DFT results

With GGA-PBEsol, we obtain for the (100) surface plane of LiFeP (P4/nmm) (9.2 Å thick film) (remark: doubtful) a work function of 4.29 eV.
Calculations on a neutral vacant Sn site (Va_Sn) in antifluorite magnesium stannide (Fm-3m) (supercell of 24 atoms) with GGA-PBEsol yield an average outward movement of the atoms coordinating the defect site of -0.103 Å and a largest displacement of a host atom of 0.103 Å.
With PET-OMat-S (machine-learned potential), we obtain for S-site As (As_S) (next to 3 Nb) in NbMoS₄ (P-6m2) (1-in-16 replacement) (remark: doubtful: it includes the strain energy of another functional's geometry) an energy of substitution of 1.94 eV.
Calculations on Ba2SrPbHf4O12 (I4/mmm) with r²SCAN yield a computed energy band gap of 4.37 eV.
Calculations on L12 LaPb₃ (Pm-3m) with r²SCAN yield an atomic volume of 30.3 Å3/atom. In experiments on it, the volume is 30.16 Å³/atom (diffraction).
Calculations on a free-standing 2D crystal of Bi₂Sb₄Te₉ (C2/m) (2-layer-thick film) with PBE+D3(BJ) yield an ionization energy of 4.76 eV.
With PBE+D3(BJ), we obtain for S substituting for As in Rb2Zn3GeAs4 (C222) (12.5% S) a near-Fermi-level density of states (DOS, window half-width ≈ 0.4 eV) of 0.158 states/eV per atom.
Calculations on a neutral vacant Ge site (Va_Ge) in Si₂CGe (P3m1) (supercell of 36 atoms) with r²SCAN yield a near-Fermi-level density of states (DOS, window half-width ≈ 0.4 eV) of 0.154 states/eV per atom.
With rev-vdW-DF2, we obtain for the (010) surface plane of GeSi₃ (Imm2) (H-capped slab of thickness 6.4 Å) an electron affinity of 3.54 eV.
With HSE, we obtain for MgCd₂Zn₂Te₅ (R3m) a computed energy band gap of 1.71 eV.
With r²SCAN, we obtain for a neutral vacant Hf site (Va_Hf) in baddeleyite-type hafnia (Hf-rich limit, 24-atom supercell) (remark: doubtful: it includes the strain energy of another functional's geometry) a defect formation energy of 17.35 eV.
With GGA-PBEsol, we obtain for the (10-10) surface plane of manganese bismuth (P6₃/mmc) (14.6 Å thick film) a surface energy σ of 0.85 J m-2.
Calculations on the (100) surface plane of In₂AlN₃ (Cmc2₁) (5.1 Å thick film) with HSE06@PBE yield an ionization energy of 5.59 eV.
With GGA-PBEsol, we obtain for La₃AgSiS₇ (P6₃) an E_form of -1.66 eV atom⁻¹.
With DFT-LDA, we obtain for the (100) surface plane of KZnBi (P4/nmm) (4.7 Å thick film) (remark: doubtful: it includes the strain energy of another functional's geometry) a surface energy σ of 0.38 J m-2.
With GGA-PBEsol, we obtain for the (0001) surface plane of corundum-type indium(III) oxide (4.8 Å thick film) an ionization energy of 5.61 eV. In experiments on In2O3 (Ia-3), the ionisation energy is 8.15 eV.